Computed values

[HSE] La4Pt2Cu3Ag3 (Fmm2) (remark: doubtful: it relaxed to a cell whose proportions differ from the given one's by over 8%): density of states N(E) averaged over approximately EF ± 0.4 eV = 0.550 states/eV per atom, La2PtCu3–La2PtAg3 mixing energy (Pmm2 endmembers as reference) = 13.31 meV/atom
[HSE] Hg5Mg2S7 (R3m), [0001], [1-100] shear strain component = +1.5%: computed minimum vertical band gap = 0.993 eV, strain-induced change in total energy = 0.287 meV/atom, shear component of the stress tensor = 0.245 GPa
[MACE-MPA-0 (machine-learned potential)] Cu2Na2Te4Ti (C2/m) (remark: without LO-TO splitting): highest optical phonon frequency at Γ = 171 cm-1
[HSE] FeGaMnNi (F-43m), under an applied pressure of 10 GPa (remark: doubtful: the run may have ended in a false, metastable or unconverged electronic or spin state): net magnetic moment μ = 1.68 Bohr magnetons per atom [experiment: FeGaMnNi (F-43m) at ambient pressure: saturation moment per atom 0.8625 μB (5 K, SQUID magnetometry)]
[optB86b-vdW] NiScZnZr (P4mm): density of states N(E) averaged over approximately EF ± 0.4 eV = 0.894 states/eV per atom
[r2SCAN+D3(BJ)] TiPt2Se3Te3 (P3m1), on the lattice of HfPt2Se3Te3: mean nearest-neighbour (NN) spacing = 2.637 angstrom, average distance from the Ti site to its 6 nearest neighbors = 2.779 angstrom
[DFT-LDA] P2Se3 (P-3m1): lowest zone-center optical phonon frequency (negative if imaginary) = 90.53 cm-1
[SOGGA] CN2Nb4 (I-4m2): E_f = -1.01 eV per atom
[DFT-LDA] AgInY4 (P4/mmm): E_f = -0.29 eV per atom
[vdW-DF-C09] AlIn3 (P63/mmc): E_f = 0.12 eV per atom
[rVV10] Br4CdNb (C2/m), keeping the NbCdI4 lattice: lowest zone-center optical phonon frequency (negative if imaginary) = 36.55 cm-1
[TASK] Pb3SeTe5Zn3 (P3m1), under an applied pressure of 1.5 GPa: computed minimum vertical band gap = 1.089 eV
[LAK] Mg2Sn2Sr (I4/mmm): density of states N(E) averaged over approximately EF ± 0.2 eV = 0.302 states/eV per atom
[HSE] CaGa2Zn (Cmcm) (remark: doubtful: it includes the strain energy of another functional's geometry): E_f = -0.36 eV per atom
[r²SCAN] Cu2NiSc3 (Cmmm): lowest zone-center optical phonon frequency (negative if imaginary) = 47.64 cm-1
[r2SCAN+rVV10] rhombohedral graphite (C), -1.6% (0001) biaxial strain (remark: without LO-TO splitting): highest optical phonon frequency at Γ = 1687 cm-1 [experiment: unstrained C (diamond, Fd-3m): highest zone-centre phonon 1333 cm⁻¹ (single crystal, confocal micro-Raman)]